Computed values

DFT-LDA run on Mg2BaSb2 in P-3m1 finished: V/N = 30.6 Å^3/atom [measured: volume = 31.92 Å³/atom (diffraction)]
PET-OMAD-S (machine-learned potential) run on rutile HfO2 in P42/mnm finished: V/N = 12.4 Å^3/atom [measured: HfO2 (P21/c): volume = 11.53 Å³/atom (diffraction)]
r²SCAN+SOC run on B2 ZnLa finished: V/N = 26.5 Å^3/atom [measured: volume = 26.37 Å³/atom (diffraction)]
EAM (force field) run on Cu finished: V/N = 11.8 Å^3/atom [measured: volume = 11.81 Å³/atom (diffraction)]
PET-OMAD-S (machine-learned potential) run on Zn2MgS3 in I-4m2 finished: V/N = 20.3 Å^3/atom
vdW-DF2 run on rock-salt ZrN in Fm-3m, ε_[110] = +0.5%, uniaxial finished: V/N = 13.0 Å^3/atom [measured: unstrained ZrN (Fm-3m): volume = 11.99 Å³/atom (diffraction)]
PET-OMAD-S (machine-learned potential) run on wakefieldite (VYO4) finished: V/N = 13.1 Å^3/atom [measured: volume = 13.28 Å³/atom (diffraction)]
DFT-LDA run on LiZnP in F-43m finished: V/N = 14.7 Å^3/atom [measured: volume = 16.08 Å³/atom (diffraction)]
vdW-DF-C09 run on NaPCO in R3m finished: V/N = 19.4 Å^3/atom
GGA-PBEsol run on CaF2-type CoSi2, ε_[001] = -0.75%, uniaxial finished: V/N = 12.5 Å^3/atom [measured: unstrained CoSi2 (Fm-3m): volume = 12.87 Å³/atom (diffraction)]
r²SCAN run on Ti3Al in P63/mmc finished: V/N = 16.6 Å^3/atom [measured: volume = 16.72 Å³/atom (300 K, diffraction)]
DFT-LDA run on AuCaP in F-43m finished: V/N = 20.7 Å^3/atom [measured: AuCaP (P63/mmc): volume = 20.47 Å³/atom (diffraction)]
GGA-PBEsol run on LiAu3 in Pm-3m finished: V/N = 15.8 Å^3/atom [measured: volume = 15.68 Å³/atom (diffraction)]
PET-OMat-S (machine-learned potential) run on MoWCSi in Pmm2 finished: V/N = 13.1 Å^3/atom
GGA-PBEsol run on antifluorite Na2Se, +1% biaxial strain parallel to (110) finished: V/N = 26.3 Å^3/atom [measured: unstrained Na2Se (Fm-3m): volume = 26.31 Å³/atom (diffraction)]
DFT-LDA run on AlRu2Nb in P4/mmm finished: V/N = 14.1 Å^3/atom [measured: AlRu2Nb (Fm-3m): volume = 14.43 Å³/atom (diffraction)]